Computed values

SevenNet-l3i5 (machine-learned potential) run on InCo2Ti (space group Fm-3m, no. 225) (remark: without LO-TO splitting) finished: top zone-centre optical mode = 193 1/cm
DFT-PBEsol run on yttrium monoaluminate (space group P3m1, no. 156), under biaxial strain of -2% in the (0001) plane finished: elastic strain energy = 9.124 meV/atom, mean biaxial stress (tension positive) = -6.217 GPa
PET-MAD-S 1.6 (machine-learned potential) run on In2TaTi3 (space group P-3m1, no. 164) finished: bulk modulus B = 119 GPa
rVV10 run on Ga3Al3TeSe2S3 (space group P31m), -1% biaxial strain in the (0001) plane finished: calculated Eg = 1.33 eV
WC run on CaScTaIr2 (space group I-4m2) finished: average volume per atom = 20.6 A^3/atom
MACE-MPA-0 (machine-learned potential) run on InMgZr2 (space group I4/mmm, no. 139) finished: bulk modulus B = 85 GPa
HSEsol+SOC run on Ti2NbAl3 (space group Cmmm) finished: DOS near EF (about ±0.2 eV) = 0.472 states/eV per atom
DFT-PBEsol run on Nb2Mo3N5 (space group P-6m2), on the lattice of W2Mo3N5 finished: ρab (phonon-limited, 300 K) = 39.66 μΩ cm, ρc (phonon-limited, 300 K) = 70.28 μΩ cm, electron-phonon coupling constant λ = 1.004, 300 K electron mean free path = 2.973 nm
DFT-PBEsol run on Ga4BSb5 (space group Imm2) finished: formation energy per atom = 0.04 eV/atom
DFT (r2SCAN) run on RuTa5 (space group C2/m, no. 12), uniaxial [010] strain of +3%, laterally clamped finished: lowest ω_opt(Γ) (< 0 if imaginary) = 115.2 1/cm
TASK run on CoMoNb2 (space group P4/mmm, no. 123), uniaxial [001] strain of +3.6%, laterally clamped finished: DOS near EF (about ±0.2 eV) = 0.617 states/eV per atom, mean carrier speed at the Fermi energy = 4.035 10⁵ m/s, spin polarization around the Fermi energy = 44.72 %, largest local spin magnetic moment μ_spin = 1.733 Bohr magnetons
DFT (r2SCAN) run on AlZnBO4 (space group I-4, no. 82), under biaxial strain of +0.8% in the (001) plane finished: static dielectric constant ε0 = 6.8
DFT (r2SCAN) run on B3 aluminium antimonide (remark: without LO-TO splitting) finished: top zone-centre optical mode = 316 1/cm; vs experimental value: highest zone-centre phonon 319 cm⁻¹ (infrared reststrahlen reflectivity)
hybrid DFT (HSE06) run on Hf2TeSe4S2 (space group C2, no. 5) finished: calculated Eg = 2.07 eV
DFT-PBEsol run on Ba2BO3Cl (space group P-3m1) finished: static dielectric constant ε0 = 9.4
DFT-PBEsol run on ordered In0.5Ga0.5Sb0.75As0.25 (space group P3m1, no. 156), under biaxial strain of -1.5% in the (0001) plane (remark: without LO-TO splitting) finished: top zone-centre optical mode = 217 1/cm